DFT results

DFT-PBEsol predicts that Al3 C4 Zr2 [No. 194] has a volume of 11.8 Å³/atom.
EAM (force field) gives Fe4Co3Pt [P4/mmm] (+2% biaxial strain in the (100) plane) a volume of 11.6 Å³/atom.
PET-MAD-S 1.6 (machine-learned potential) gives Al3 As1 N1 P1 [No. 156] a volume of 17.6 Å³/atom.
MACE-MPA-0+D3(BJ) (machine-learned potential) gives NaLiTaNbO6 [R3] a volume of 11.5 Å³/atom.
DFT-PBE predicts that Ge1 O4 Si1 [No. 5] has a volume of 16.2 Å³/atom.
MEAM (force field) gives MnCoFe6 [Pmm2] (at 4 GPa) a volume of 11.5 Å³/atom.
DFT-PBEsol gives Hg2 Mg1 Te3 [No. 119] (ε_[110] = -0.8%, uniaxial) a volume of 34.1 Å³/atom.
DFT-PBE gives N1 Sc3 Y1 [No. 221] a volume of 20.1 Å³/atom.
DFT-PBEsol predicts that ZrNbHf2Si4 [Pmmm] has a volume of 16.7 Å³/atom.
rev-vdW-DF2 predicts that orthorhombic germanium selenide (ε_[001] = -0.75%, uniaxial) has a volume of 23.6 Å³/atom. In the lab, unstrained GeSe (Pnma) shows a volume of 22.91 Å³/atom (diffraction).
DFT-PBEsol gives δ-tungsten mononitride [No. 187] (-0.8% biaxial strain parallel to (0001)) a volume of 10.0 Å³/atom. When unstrained WN (P-6m2) is measured, the volume is 10.23 Å³/atom (diffraction).
DFT (LDA) gives Cu₂SnS₃ (dicopper tin trisulfide) [No. 9] a volume of 19.0 Å³/atom. When Cu2SnS3 (Cc) is measured, the volume is 20.06 Å³/atom (293 K, diffraction).